{"formula": "ZrSSe", "sg": "C2/m", "xc": "PBE+D3(BJ)", "crystallographic density Dx [g/cm^3]": 4.835, "average nearest-neighbor distance [angstrom]": 2.588, "cell parameter a [angstrom]": 13.35, "unit cell dimension b [angstrom]": 3.686, "c-axis length [angstrom]": 6.378, "conventional unit cell angle β [deg]": 117.7}
{"formula": "AlBP2", "sg": "#156", "xc": "DFT-PBEsol", "crystallographic density Dx [g/cm^3]": 2.623, "average nearest-neighbor distance [angstrom]": 2.080, "cell parameter a [angstrom]": 3.488, "c-axis length [angstrom]": 5.993, "mean Al-site bond distance (CN = 4) [angstrom]": 2.290}
{"formula": "RbLaPdO3", "sg": "#44", "xc": "DFT-PBEsol", "crystallographic density Dx [g/cm^3]": 6.710, "average nearest-neighbor distance [angstrom]": 2.161, "cell parameter a [angstrom]": 3.704, "unit cell dimension b [angstrom]": 4.008, "c-axis length [angstrom]": 12.63, "mean La-site bond distance (CN = 3) [angstrom]": 2.382}
{"formula": "TaWGe2Si2", "sg": "#38", "xc": "DFT-r2SCAN", "crystallographic density Dx [g/cm^3]": 10.63, "average nearest-neighbor distance [angstrom]": 2.669, "cell parameter a [angstrom]": 4.662, "unit cell dimension b [angstrom]": 4.664, "c-axis length [angstrom]": 8.134, "mean Ta-site bond distance (CN = 10) [angstrom]": 2.695}
{"formula": "SnSeTe", "sg": "P-6m2", "xc": "rev-vdW-DF2", "crystallographic density Dx [g/cm^3]": 6.387, "average nearest-neighbor distance [angstrom]": 2.981, "cell parameter a [angstrom]": 4.029, "c-axis length [angstrom]": 12.03, "mean Sn-site bond distance (CN = 6) [angstrom]": 2.981}
{"formula": "wurtzite InSb", "sg": "P63mc", "xc": "DFT-PBEsol", "crystallographic density Dx [g/cm^3]": 5.671, "average nearest-neighbor distance [angstrom]": 2.821, "cell parameter a [angstrom]": 4.598, "c-axis length [angstrom]": 7.566, "mean Sb-site bond distance (CN = 4) [angstrom]": 2.823, "experiment": "InSb (P63mc): a = 4.571, c = 7.522 Å (nanostructure, X-ray diffraction); InSb (zincblende, F-43m): density 5.7751 g/cm³ (300 K)"}
{"formula": "InNbO4", "sg": "#65", "xc": "DFT-PBEsol", "crystallographic density Dx [g/cm^3]": 6.099, "average nearest-neighbor distance [angstrom]": 2.001, "cell parameter a [angstrom]": 6.763, "unit cell dimension b [angstrom]": 6.980, "c-axis length [angstrom]": 3.135, "mean In-site bond distance (CN = 6) [angstrom]": 2.155}
{"formula": "ordered In0.5Al0.5P0.5Sb0.5", "sg": "#25", "xc": "DFT-PBE", "crystallographic density Dx [g/cm^3]": 4.373, "average nearest-neighbor distance [angstrom]": 2.550, "cell parameter a [angstrom]": 4.245, "unit cell dimension b [angstrom]": 4.321, "c-axis length [angstrom]": 6.097, "mean P-site bond distance (CN = 4) [angstrom]": 2.539}
{"formula": "HfWSi4", "sg": "#22", "xc": "DFT (LDA)", "crystallographic density Dx [g/cm^3]": 9.169, "average nearest-neighbor distance [angstrom]": 2.529, "cell parameter a [angstrom]": 4.761, "unit cell dimension b [angstrom]": 8.402, "c-axis length [angstrom]": 8.595, "mean Hf-site bond distance (CN = 14) [angstrom]": 2.853}
{"formula": "SrFeNC2", "sg": "#123", "xc": "DFT-PBE", "crystallographic density Dx [g/cm^3]": 4.762, "average nearest-neighbor distance [angstrom]": 2.087, "cell parameter a [angstrom]": 3.655, "mean C-site bond distance (CN = 2) [angstrom]": 1.827}
{"formula": "pentlandite Co9S8", "case": "+2.25% biaxial strain in the (001) plane", "xc": "DFT-PBE", "crystallographic density Dx [g/cm^3]": 5.414, "average nearest-neighbor distance [angstrom]": 2.157, "shortest bond length from S to its first coordination sphere [angstrom]": 2.118, "longest S–neighbour distance in the first coordination sphere [angstrom]": 2.428, "lattice strain perpendicular to the (001) planes [%]": -1.579, "experiment": "unstrained Co9S8 (pentlandite, Fm-3m): density 5.34 g/cm³ (X-ray cell)"}
{"formula": "ordered GaSb0.5As0.5", "sg": "#156", "xc": "DFT-PBE", "crystallographic density Dx [g/cm^3]": 5.193, "average nearest-neighbor distance [angstrom]": 2.547, "cell parameter a [angstrom]": 4.222, "c-axis length [angstrom]": 6.961, "mean Sb-site bond distance (CN = 4) [angstrom]": 2.647}
{"formula": "hcp Ti", "xc": "DFT-PBEsol", "crystallographic density Dx [g/cm^3]": 4.767, "c-axis length [angstrom]": 4.583, "mean Ti-site bond distance (CN = 12) [angstrom]": 2.868, "experiment": "density 4.51 g/cm³ (α, hexagonal close-packed, 298 K), a = 2.95, c = 4.72 Å (α, hcp, phase stable below 880 C)"}
{"formula": "ordered In0.5Ga0.25Al0.25P", "sg": "#42", "xc": "DFT-PBE", "crystallographic density Dx [g/cm^3]": 3.984, "average nearest-neighbor distance [angstrom]": 2.431, "cell parameter a [angstrom]": 8.091, "unit cell dimension b [angstrom]": 16.22, "c-axis length [angstrom]": 11.44}
{"formula": "ZrO2", "sg": "P42/nmc", "xc": "DFT-PBE", "crystallographic density Dx [g/cm^3]": 5.907, "average nearest-neighbor distance [angstrom]": 2.078, "cell parameter a [angstrom]": 3.621, "c-axis length [angstrom]": 5.283, "shortest Zr nearest-neighbor distance [angstrom]": 2.078, "experiment": "density 6.0939 g/cm³ (tetragonal), a = 5.11 Å (tetragonal, face-centred fluorite-type cell)"}
{"formula": "CsH", "sg": "#221", "xc": "DFT-PBEsol", "crystallographic density Dx [g/cm^3]": 4.311, "average nearest-neighbor distance [angstrom]": 3.224, "cell parameter a [angstrom]": 3.722, "mean H-site bond distance (CN = 8) [angstrom]": 3.224, "experiment": "a = 3.82 Å (powder, 100 K); CsH (Fm-3m): density 3410 kg/m³, or 3.41 g/cm³ (298 K)"}
{"formula": "Sr3SnSe", "sg": "P3m1", "xc": "DFT-PBE", "crystallographic density Dx [g/cm^3]": 3.756, "average nearest-neighbor distance [angstrom]": 3.222, "cell parameter a [angstrom]": 5.201, "c-axis length [angstrom]": 8.693, "mean Sn-site bond distance (CN = 6) [angstrom]": 3.297}
{"formula": "ordered Sn0.75Si0.25", "sg": "#160", "xc": "DFT-r2SCAN", "crystallographic density Dx [g/cm^3]": 5.119, "average nearest-neighbor distance [angstrom]": 2.666, "cell parameter a [angstrom]": 4.444, "c-axis length [angstrom]": 21.86, "mean Sn-site bond distance (CN = 4) [angstrom]": 2.748}
{"formula": "K2NiF4-type Ba2ZrO4", "xc": "DFT-PBE", "crystallographic density Dx [g/cm^3]": 5.909, "average nearest-neighbor distance [angstrom]": 2.273, "cell parameter a [angstrom]": 4.218, "c-axis length [angstrom]": 13.58, "mean Zr-site bond distance (CN = 6) [angstrom]": 2.114, "experiment": "a = 4.205, c = 13.587 Å (diffraction)"}
{"formula": "CdPbSSe", "sg": "#8", "xc": "DFT-PBE", "crystallographic density Dx [g/cm^3]": 5.866, "average nearest-neighbor distance [angstrom]": 2.665, "cell parameter a [angstrom]": 19.20, "unit cell dimension b [angstrom]": 4.328, "c-axis length [angstrom]": 9.367, "conventional unit cell angle β [deg]": 110.0}
{"formula": "GaSbSe2Te", "sg": "#160", "xc": "PBE+D3(BJ)", "crystallographic density Dx [g/cm^3]": 6.243, "average nearest-neighbor distance [angstrom]": 2.736, "cell parameter a [angstrom]": 3.971, "c-axis length [angstrom]": 27.87, "mean Ga-site bond distance (CN = 6) [angstrom]": 2.768}
{"formula": "ZrGeO4", "sg": "#65", "xc": "DFT-PBEsol", "crystallographic density Dx [g/cm^3]": 5.676, "average nearest-neighbor distance [angstrom]": 1.945, "cell parameter a [angstrom]": 6.542, "unit cell dimension b [angstrom]": 6.675, "c-axis length [angstrom]": 3.053, "mean Zr-site bond distance (CN = 6) [angstrom]": 2.071}
{"formula": "CuPt-ordered InGaP2", "sg": "R3m", "xc": "DFT-PBE", "crystallographic density Dx [g/cm^3]": 4.331, "average nearest-neighbor distance [angstrom]": 2.434, "cell parameter a [angstrom]": 4.053, "c-axis length [angstrom]": 19.93, "mean P-site bond distance (CN = 4) [angstrom]": 2.486}
{"formula": "tetragonal SrZrO3", "xc": "DFT-PBEsol", "crystallographic density Dx [g/cm^3]": 5.501, "average nearest-neighbor distance [angstrom]": 2.184, "cell parameter a [angstrom]": 5.736, "c-axis length [angstrom]": 8.324, "mean Zr-site bond distance (CN = 6) [angstrom]": 2.085, "experiment": "density 5.3 g/cm³ (tetragonal perovskite, 1173 K, theoretical density), a = 5.85, c = 8.295 Å (tetragonal, high-temperature form, above 900 C)"}
{"formula": "InGa2Bi3", "sg": "#156", "xc": "DFT-PBEsol", "crystallographic density Dx [g/cm^3]": 7.223, "average nearest-neighbor distance [angstrom]": 2.768, "cell parameter a [angstrom]": 4.560, "c-axis length [angstrom]": 11.25, "mean Bi-site bond distance (CN = 4) [angstrom]": 2.801}
{"formula": "Al4C2Sn", "sg": "#160", "xc": "DFT-PBE", "crystallographic density Dx [g/cm^3]": 3.783, "average nearest-neighbor distance [angstrom]": 2.164, "cell parameter a [angstrom]": 3.267, "c-axis length [angstrom]": 35.72, "mean Sn-site bond distance (CN = 4) [angstrom]": 3.144}
{"formula": "Rh", "xc": "DFT-PBE", "crystallographic density Dx [g/cm^3]": 12.18, "average nearest-neighbor distance [angstrom]": 2.708, "cell parameter a [angstrom]": 3.829, "mean Rh-site bond distance (CN = 12) [angstrom]": 2.708, "experiment": "density 12.42 g/cm³ (initial density of shock-test samples), a = 3.8 Å (fcc, 298 K)"}
{"formula": "PbGe3", "sg": "#115", "xc": "DFT-PBEsol", "crystallographic density Dx [g/cm^3]": 6.540, "average nearest-neighbor distance [angstrom]": 2.557, "cell parameter a [angstrom]": 4.219, "c-axis length [angstrom]": 6.064, "mean Pb-site bond distance (CN = 4) [angstrom]": 2.687}
{"formula": "CdZn2Te3", "sg": "#156", "xc": "DFT (LDA)", "crystallographic density Dx [g/cm^3]": 5.968, "average nearest-neighbor distance [angstrom]": 2.628, "cell parameter a [angstrom]": 4.336, "c-axis length [angstrom]": 10.70, "mean Te-site bond distance (CN = 4) [angstrom]": 2.664}
{"formula": "Hf2Ge2SeS", "sg": "P4mm", "xc": "DFT (LDA)", "crystallographic density Dx [g/cm^3]": 9.863, "average nearest-neighbor distance [angstrom]": 2.648, "cell parameter a [angstrom]": 3.600, "c-axis length [angstrom]": 7.968, "mean Hf-site bond distance (CN = 9) [angstrom]": 2.752}
{"formula": "Sn3ZnO4", "sg": "#8", "xc": "rev-vdW-DF2", "crystallographic density Dx [g/cm^3]": 6.069, "average nearest-neighbor distance [angstrom]": 2.157, "cell parameter a [angstrom]": 5.523, "unit cell dimension b [angstrom]": 4.188, "c-axis length [angstrom]": 22.97, "conventional unit cell angle β [deg]": 90.72}
{"formula": "Zr3Mo3C2N4", "sg": "#164", "xc": "DFT-r2SCAN", "crystallographic density Dx [g/cm^3]": 7.626, "average nearest-neighbor distance [angstrom]": 2.245, "cell parameter a [angstrom]": 3.094, "c-axis length [angstrom]": 16.85, "mean Zr-site bond distance (CN = 6) [angstrom]": 2.314}